Calculated properties

When LuFe4Ge2 (Pnnm) is calculated with GGA-PBE, the volume per atom is 14.5 Å³ per atom.
When KLaTi2O6 (Amm2, #38) is calculated with GGA-PBEsol, the hole effective mass mh* harmonically averaged over directions is 1.323 m_e.
When Ga2AlBAs4 (P3m1, #156) (ε = -4.5% along [1-100], all other strain components zero) is calculated with GGA-PBEsol, the nearest-neighbor distance averaged over all atoms is 2.267 angstrom, the shortest Ga nearest-neighbour distance is 2.352 angstrom and the longest Ga bond length in the first coordination shell is 2.430 angstrom.
When antifluorite lithium sulphide (+1% equibiaxial strain in (001)) is calculated with WC, the volume per atom is 15.8 Å³ per atom. Measurements on unstrained Li2S (Fm-3m) find a volume of 15.62 Å³/atom (diffraction).
We ran PW91 on MnNbAs2 (P-3m1, #164) and found that its density of electronic states g(E) within roughly 0.2 eV on either side of the Fermi level is 0.613 states/eV per atom, its ⟨vF⟩ is 2.996 10⁵ m/s, its degree of spin polarisation around EF is -22.83 % and its largest atomic spin magnetic moment is 2.239 Bohr magnetons.
When ZnTiIr2 (Fm-3m, #225) is calculated with GGA-PBE, the volume per atom is 14.4 Å³ per atom.
We ran PET-OMAD-S (machine-learned potential) on LaY (R3m, #160) (-0.5% equibiaxial strain in (0001)) and found that its volume per atom is 32.4 Å³ per atom.
We ran PBE+D3(BJ) on MoSSe (P-6m2, #187) (-2.4% equibiaxial strain in (0001)) (remark: doubtful) and found that its mean high-frequency relative permittivity is 13.84.